DFT results

MgCu2-type ZrV₂ by DFT-PBE => cell parameter a 7.357 angstrom, mass per unit volume 6.443 g/cm^3, average nearest-neighbor distance 2.751 angstrom [observed: a = 7.416 Å (MgCu2 type), density 6.4 g/cm³]
TaNb₂Ru₃ in No. 123 by DFT-PBE => D(E) averaged from about 0.2 eV below to about 0.2 eV above EF 1.028 states/eV per atom
trigonal Te, ε_biax = +2% in the (0001) plane by DFT-PBE (remark: without LO-TO splitting) => highest-frequency Γ mode without LO–TO splitting 133 cm^-1 [observed: unstrained Te (P3221): highest zone-centre phonon 142 cm⁻¹ (Raman)]
AlAsO4 in P3121, +1% biaxial strain in the (0001) plane by DFT-PBE => computed minimum direct energy gap 3.874 eV
Mg₂LaTe₃F in No. 187, ε_biax = +2.4% in the (0001) plane by PBE0@PBE => computed minimum direct energy gap 3.187 eV
NbMnCoAl in No. 216 by DFT-PBE => volume per atom 13 Å³ per atom
ordered Hf₀.₅Zr₀.₅Cl₄ in No. 3, ε_biax = +1.5% in the (001) plane by rev-vdW-DF2 => computed minimum direct energy gap 3.505 eV
ScBP₂ in No. 12 by PET-MAD-S 1.6 (machine-learned potential) => lowest q = 0 optical phonon frequency ν_opt (minus sign if imaginary) 169.9 cm^-1
Na₂H₂SbBr in No. 6 by DFT-PBE => computed band gap 0.3 eV
Mn₃Fe₃GaBi in No. 187, [0001] axis strained uniaxially by -3% by DFT-PBE => cell parameter a 5.484 angstrom, lattice parameter c 4.112 angstrom, mass per unit volume 9.474 g/cm^3, average nearest-neighbor distance 2.514 angstrom, smallest first-neighbour distance of gallium 2.661 angstrom, maximum first-shell bond length around gallium 2.749 angstrom
Mo₆PtAl in No. 115 by PET-OMat-S (machine-learned potential) => volume per atom 15 Å³ per atom
LaInO₃ in No. 167, [0001] axis strained uniaxially by -2% by DFT-PBEsol => volume per atom 14 Å³ per atom [observed: unstrained LaInO3 (Pnma): volume 13.97 Å³/atom (295 K, diffraction)]
AlGa₅P₆ in No. 8, ε_biax = -1% in the (100) plane by PET-OMAD-S (machine-learned potential) => volume per atom 20 Å³ per atom
YBa2Cu3O7 in Pmmm, +2% uniaxial strain along [100] by DFT-PBEsol => volume per atom 13 Å³ per atom [observed: unstrained YBa2Cu3O7 (Pmmm): volume 13.24 Å³/atom (diffraction)]
Li₂CuClBr₂ in No. 156 by DFT-PBE => mass per unit volume 3.775 g/cm^3, average nearest-neighbor distance 2.547 angstrom, cell parameter a 3.867 angstrom, lattice parameter c 9.263 angstrom, average distance from the Li site to its 6 nearest neighbors 2.747 angstrom
NbWMo₆ in No. 47, [100] axis strained uniaxially by +1.2% by DFT-PBE => maximum first-shell bond length around tungsten 2.762 angstrom, mean transverse normal strain -0.294 %
MoReSe4 in P-6m2 by rVV10 => computed band gap 0.0 eV
PtNi₃Al₄ in No. 65, +3% [001]/[010] shear strain by DFT-PBEsol => D(E) averaged from about 0.2 eV below to about 0.2 eV above EF 0.371 states/eV per atom, strain energy Es 3.996 meV per atom, shear stress 3.436 GPa
Ga₂AsBi in No. 115, pressure: 1 GPa by DFT-r2SCAN => D(E) averaged from about 0.2 eV below to about 0.2 eV above EF 0.370 states/eV per atom, average electron speed at the Fermi level 10.52 10⁵ m/s
V₄AlC₃ MAX phase by PW91 => D(E) averaged from about 0.4 eV below to about 0.4 eV above EF 0.422 states/eV per atom
ordered Ge₀.₁Si₀.₉ in No. 8, pressure: 1.5 GPa by DFT (LDA) => directional harmonic mean hole mass ⟨1/mh*⟩⁻¹ 0.208 m_e
GdNi₅ in No. 191, [112̄0] axis strained uniaxially by +3% by DFT-PBEsol => mean transverse normal strain -0.866 %
ordered Ga₀.₈Al₀.₂Sb in No. 160 by PET-MAD-S 1.6 (machine-learned potential) => formation energy per atom -0.2 eV atom⁻¹
Pt₂NiAg₂Cu₇ in No. 25 by EAM (force field) => G_VRH 37.11 GPa, Young's modulus (Voigt–Reuss–Hill average) 101.0 GPa, Voigt-Reuss-Hill Poisson ratio ν_VRH 0.361, vL (polycrystal) 3.783 km s⁻¹, shear sound speed (polycrystalline) 1.766 km s⁻¹, θD from the mean sound velocity 252.4 K